DFT results

crystal	space group	case	method	remark	result	measured
zinc-blende ZnS (110) surface	-	d_slab = 9.5 Å	PET-MAD-S 1.6 (machine-learned potential)	-	E_surf 0.54 J m⁻²	-
PtTe2 (platinum telluride)	P-3m1	neutral Te-on-Pt antisite, supercell of 27 atoms, under platinum-rich conditions	PBE	doubtful	E_form 2.41 eV	-
monoclinic HfO2 (010) surface	-	d_slab = 5.2 Å	HSE06@PBE	-	electron affinity (EA) 1.62 eV	HfO2 (phase not stated): electron affinity 2.5 eV
Cs2HgO2	I4/mmm	(110) surface, 9.6 Å film	HSE06@PBE	-	valence band maximum below the vacuum level 4.89 eV	-
InGaAlP3 (indium gallium aluminum phosphide)	C222_1	-	PBEsol	-	theoretical widest band gap in the vicinity of the Fermi level 1.448 eV; theoretical energy separation between the highest filled and lowest empty states 1.448 eV	-
Ba2InBi	Amm2	(110) surface, 5.4 Å film	revPBE	-	E_vac − EF 2.76 eV	-
In2AlSb2As	P3m1	-	SevenNet-0 (machine-learned potential)	-	heat of formation -0.19 eV/atom	-
wurtzite GaN (10-10) surface	P6_3mc	d_slab = 5.5 Å	HSE06@PBE	-	electron affinity (EA) 3.47 eV	electron affinity 4.06 eV ((10-10) face, scanning tunnelling spectroscopy in vacuum)